Calculated properties

## grossular (Ca₃Al₂Si₃O₁₂)
hybrid DFT (HSE06) results
calculated minimum direct energy gap: 7.07 eV

## YScSi2O4N2 (Pbca)
hybrid DFT (HSE06) results
calculated minimum direct energy gap: 4.87 eV
calculated band gap with SOC: 4.60 eV

## Sc₃InO₆ (R3̄)
hybrid DFT (HSE06) results
calculated minimum direct energy gap: 5.84 eV

## Zn₇Al₂O₁₄H₁₄Br₆F₄ (P1̄)
hybrid DFT (HSE06) results
calculated minimum direct energy gap: 2.86 eV
calculated band gap with SOC: 2.75 eV

## vacancy-ordered double perovskite cesium hexachlorostannate
hybrid DFT (HSE06) results
calculated minimum direct energy gap: 4.04 eV
calculated band gap with SOC: 4.02 eV
expt.: band gap = 3.9 eV (vacancy-ordered double perovskite), optical gap = 4.89 eV (powder, diffuse reflectance)

## SrCaScInTe₄ (P2/m)
hybrid DFT (HSE06) results
calculated minimum direct energy gap: 1.38 eV

## orthorhombic mercuric oxide
r2SCAN+U results
calculated minimum direct energy gap: 1.96 eV

## K₂PdV₂O₇ (C2/c)
DFT (r2SCAN) results
calculated minimum direct energy gap: 1.65 eV
calculated band gap with SOC: 1.63 eV

## SnSiO₄ (P1̄)
hybrid DFT (HSE06) results
calculated minimum direct energy gap: 3.35 eV

## Sm₃MgAlS₇ (P6₃)
hybrid DFT (HSE06) results
remark: 4f levels left out
calculated minimum direct energy gap: 3.77 eV

## La₂Si₃O₉ (P6₃/m)
r2SCAN0 results
calculated minimum direct energy gap: 7.42 eV
ρ_calc: 4.18 g/cm³
energy relative to competing phases: 44 meV/atom

## AgNbN₂ (R3̄m)
hybrid DFT (HSE06) results
calculated minimum direct energy gap: 1.75 eV

## TaIrBe₂ (F4̄3m)
hybrid DFT (HSE06) results
calculated minimum direct energy gap: 1.93 eV
ρ_calc: 12.79 g/cm³
energy relative to competing phases: 222 meV/atom

## monoclinic CaSi₂O₅
hybrid DFT (HSE06) results
calculated minimum direct energy gap: 7.19 eV

## K2SbAsS4 (Pc)
DFT (r2SCAN) results
calculated minimum direct energy gap: 2.11 eV

## ilmenite-type sodium niobate (R3̄)
DFT (r2SCAN) results
calculated minimum direct energy gap: 4.57 eV
expt.: NaNbO3 (Pbcm): smallest direct gap = 4.45 eV (295 K, spectroscopic ellipsometry)

## KSbO(OH)₄ (P1̄)
hybrid DFT (HSE06) results
calculated minimum direct energy gap: 5.27 eV

## IrSiSe (P2₁/c)
hybrid DFT (HSE06) results
calculated minimum direct energy gap: 1.77 eV

## TaBO4 (I41/amd)
r2SCANh results
calculated minimum direct energy gap: 5.02 eV
calculated band gap with SOC: 4.98 eV
ρ_calc: 8.06 g/cm³
energy relative to competing phases: -75 meV/atom
expt.: density = 7.86 g/cm³ (behierite)

## In₄Ta₄O₃(CN₂)F₁₆ (P4mm), spin polarization neglected
hybrid DFT (HSE06) results
calculated minimum direct energy gap: 4.13 eV
ρ_calc: 4.11 g/cm³

## MgGa₂GeN₄ (I4̄)
hybrid DFT (HSE06) results
calculated minimum direct energy gap: 3.29 eV
calculated band gap with SOC: 3.29 eV

## Bi₂FeTa₃O₁₂ (Pc)
r2SCANh results
calculated minimum direct energy gap: 3.27 eV
calculated band gap with SOC: 3.22 eV
ρ_calc: 8.86 g/cm³
energy relative to competing phases: 24 meV/atom

## Al₆(C₃H₈N₆)F₂₀·2H₂O (P1)
hybrid DFT (HSE06) results
calculated minimum direct energy gap: 5.86 eV

## ScAl6N7 (P63)
hybrid DFT (HSE06) results
calculated minimum direct energy gap: 5.43 eV

## BaGeF₆ (barium hexafluorogermanate) (R3̄m)
hybrid DFT (HSE06) results
calculated minimum direct energy gap: 8.58 eV

## Ba₂MgB₃C₃O₉N₃ (R3)
hybrid DFT (HSE06) results
calculated minimum direct energy gap: 6.27 eV
calculated band gap with SOC: 6.24 eV
ρ_calc: 3.78 g/cm³
energy relative to competing phases: 24 meV/atom

## ErCl3 (C2/m)
hybrid DFT (HSE06) results
remark: 4f levels left out
calculated minimum direct energy gap: 6.16 eV

## SrZn(CN₂)₂ (Ccce)
r2SCANh results
calculated minimum direct energy gap: 5.01 eV
ρ_calc: 3.79 g/cm³

## Sr₄RuO₆ (R3̄c)
hybrid DFT (HSE06) results
calculated minimum direct energy gap: 1.94 eV

## tetradymite (Bi₂Te₂S) (R3̄m)
r2SCAN+D4 results
calculated minimum direct energy gap: 0.68 eV
expt.: band gap = 0.22 eV (polycrystal, from the Seebeck coefficient against temperature)

## BiAsTe₂S (R3m)
hybrid DFT (HSE06) results
calculated minimum direct energy gap: 0.57 eV

## NaLiIn2Se2S2 (P-3m1)
r2SCAN+rVV10 results
calculated minimum direct energy gap: 2.01 eV